First-principles data

At the HSE06 hybrid DFT level, a sheet of Bi₂GeS₂Te₂ (+3.2% uniaxial strain in its plane, at right angles to a shortest lattice vector, other dimensions held) shows a computed minimum direct band gap of 1.474 eV.

At the LAK level, ordered Mg₀.₅Zn₀.₅Te [P3m1, No. 156] shows a computed minimum direct band gap of 1.895 eV.

According to HSE03, B3 aluminum antimonide has a computed minimum direct band gap of 1.854 eV. Experimentally, it has a smallest direct gap of 2.39 eV (extrapolated to 0 K).

At the HSE06 hybrid DFT level, CsF₃Tl [Fm3̄m, No. 225] shows a computed minimum direct band gap of 3.784 eV.